Calculated properties

| compound | space group | functional | energy of formation [eV/atom] | observed |
|---|---|---|---|---|
| ZrHfO4 | P21/c | PBE | -3.48 | - |
| Al2PBi | R3m | PBEsol | -0.11 | - |
| SiGeO4 | P21/c | PBE | -2.09 | - |
| GaCr3 | Pm-3n | PBEsol | -0.07 | formation enthalpy -47.1 kJ/mol (give or take 0.019, by high-temperature direct synthesis calorimetry) |
| CdAuSi8 | Cmmm | PBE | 0.26 | - |
| Al4P2AsSb | Cm | LDA | -0.43 | - |
| NaKO | F-43m | PBE | -1.03 | - |
| GeBiSbTe4 | R3m | LDA | -0.15 | - |
| NaInO | P4/mmm | RPBE | -0.82 | - |
| ZrVCN | R3m | PBE | -0.98 | - |
| Al3SbAs2O12 | C2 | SevenNet-l3i5 (machine-learned potential) | -1.95 | - |
| In3Sb | Pmm2 | PBE | 0.04 | - |